Simulation summary

compound; symmetry; system; functional; result; measured
WNb; Cmmm, no. 65; -; revPBE; mean atomic volume 17.2 Å3/atom; -
alpha-PbO2-type SnO2; Pbcn; -; HSE03; computed smallest direct gap 2.832 eV; SnO2 (Pbcn): band gap 3.74 eV (film, optical transmission)
ordered Ge1.5Sn1.5N4; P-6, no. 174; -; MACE-MPA-0 (machine-learned potential); "elastic stiffness c44 38.71 GPa; νH 0.327; theoretical Vickers hardness (Hv, empirical model) 7.153 GPa; speed of sound (longitudinal, polycrystalline) 5.764 km s⁻¹; transverse wave speed cT in a polycrystalline solid 2.925 km s⁻¹; elastic Debye temperature θD 398.5 K"; -
δ-MoN; P63mc; -; PBE+D3(BJ); mean atomic volume 9.9 Å3/atom; volume 10.01 Å³/atom (diffraction)
Na2PrTe2F; Cmmm, no. 65; -; PBE; formation energy per atom -1.68 eV atom⁻¹; -
YFe2Si2; I4/mmm, no. 139; -; PET-OMat-S (machine-learned potential); mean atomic volume 14.9 Å3/atom; -
BAlAsSb; Pmm2, no. 25; -; PBEsol; formation energy per atom 0.19 eV atom⁻¹; -
ordered Ta0.5Nb0.5P; Imm2, no. 44; -; PET-OMAD-S (machine-learned potential); formation energy per atom -1.06 eV atom⁻¹; -
B1 SrTe; -; +3% biaxial (001) strain at constant perpendicular cell length; WC; reciprocal of the direction-averaged inverse hole effective mass 0.344 m₀; -
PtGaAl; R-3m, no. 166; -; PBEsol; computed electronic band gap 0.00 eV; -
NiCu7; Fm-3m, no. 225; +1% (001) biaxial strain; EAM (force field); mean atomic volume 11.8 Å3/atom; -
CdI2-type HfS2; -; -1% (0001) biaxial strain; LDA; computed electronic band gap 0.51 eV; HfS2 (P-3m1): band gap 2.06 eV (an indirect gap, at 20 K, by optical transmittance and thermoreflectance, on a single crystal)
TaP; I41md; -; PBE; mean atomic volume 15.9 Å3/atom; -
Cr3Si; Fm-3m, no. 225; +1% (110) biaxial strain; MACE-MPA-0 (machine-learned potential); "energy relative to the unstrained structure 1.940 meV per atom; mean in-plane stress σ∥ (positive = tensile) 2.675 GPa"; -
LaLuO3; P3m1, no. 156; -2% (0001) biaxial strain; HSE06@PBE; computed smallest direct gap 6.358 eV; LaLuO3 (Pnma): optical gap 5.6 eV (at an unstated temperature, on a single crystal)
Li2CdSiS4; I-4, no. 82; -; MACE-MPA-0 (machine-learned potential); K0 39 GPa; -